Computed values

Calculations on B2 MgY (Pm-3m) with r2SCAN yield a volume of 28 Å³ per atom. When it is measured, the volume is 27.20 Å³/atom (diffraction).

Calculations on CuAu-ordered Ga₀.₅Al₀.₅N (P4̄m2) with PBEsol yield a volume of 11 Å³ per atom.

Calculations on sodium azide (R3̄m) (under biaxial strain of -0.8% in the (0001) plane) with LDA yield a volume of 13 Å³ per atom.

With PBE, we obtain for carbon (Fd3̄m) (at p = 12 GPa) a volume of 6 Å³ per atom. As measured, C (Fd-3m) at ambient pressure has a volume of 5.67 Å³/atom (303 K, diffraction).

Calculations on C54 titanium disilicide (under biaxial strain of -1% in the (001) plane) with MACE-MPA-0 (machine-learned potential) yield a volume of 14 Å³ per atom. Experiment gives unstrained TiSi2 (Fddd) a volume of 14.14 Å³/atom (diffraction).

With PBEsol, we obtain for layered LiRhO₂ a volume of 9 Å³ per atom.

With PET-OMAD-S (machine-learned potential), we obtain for lithium oxide (Fm3̄m) (at p = 10 GPa) a volume of 7 Å³ per atom. Measurements on Li2O (Fm-3m) at ambient pressure find a volume of 8.19 Å³/atom (diffraction).

With PBE, we obtain for TiMoN2 (Imm2) (-2.4% biaxial strain in the (001) plane) a volume of 10 Å³ per atom.

With SevenNet-0 (machine-learned potential), we obtain for K₄ZnAs₂ (R3̄m) (at p = 1.5 GPa) a volume of 34 Å³ per atom. Experiment gives K4ZnAs2 (R-3m) at ambient pressure a volume of 36.67 Å³/atom (293 K, diffraction).

With PET-OMAD-S (machine-learned potential), we obtain for Sn3PbTe4 (Pm-3m) a volume of 32 Å³ per atom.

Calculations on HfTa₃C₄ (Pm3̄m) with PET-OMAD-S (machine-learned potential) yield a volume of 11 Å³ per atom.

With PET-OMat-S (machine-learned potential), we obtain for PtCoO₂ delafossite a volume of 10 Å³ per atom.

Calculations on Hf₂TiC₃ (Immm) with PBEsol yield a volume of 11 Å³ per atom.

Calculations on MgZn2S3 (I-4m2) with PET-OMat-S (machine-learned potential) yield a volume of 21 Å³ per atom.

With PBEsol, we obtain for Ru₄Ti₃Al (Im3̄m) a volume of 14 Å³ per atom.

Calculations on lithium zinc phosphide (F4̄3m) with optB88-vdW yield a volume of 16 Å³ per atom. Experiment gives it a volume of 16.08 Å³/atom (diffraction).

With PBEsol, we obtain for NaSnP (P6₃mc) a volume of 25 Å³ per atom.

Calculations on Ga2AlN3 (P3m1) (+2% biaxial strain in the (0001) plane) with PET-OMAD-S (machine-learned potential) yield a volume of 11 Å³ per atom.

With r2SCAN, we obtain for delafossite copper indium oxide a volume of 14 Å³ per atom. Experimentally, CuInO2 (R-3m) has a volume of 13.60 Å³/atom (diffraction).

With AM05, we obtain for Sc₂AlC₂ (I4/mmm) a volume of 13 Å³ per atom.

With r2SCAN, we obtain for NiCuAl (P3m1) a volume of 12 Å³ per atom.

With PBE, we obtain for γ-copper(I) iodide a volume of 29 Å³ per atom. Experimentally, it has a volume of 29.08 Å³/atom (diffraction).

With PBEsol, we obtain for cesium auride (Pm3̄m) a volume of 36 Å³ per atom. Experiment gives CsAu (Pm-3m) a volume of 38.60 Å³/atom (293 K, diffraction).

Calculations on β-gallium nitride with SevenNet-0 (machine-learned potential) yield a volume of 12 Å³ per atom. As measured, GaN (P63mc) has a volume of 11.52 Å³/atom (diffraction).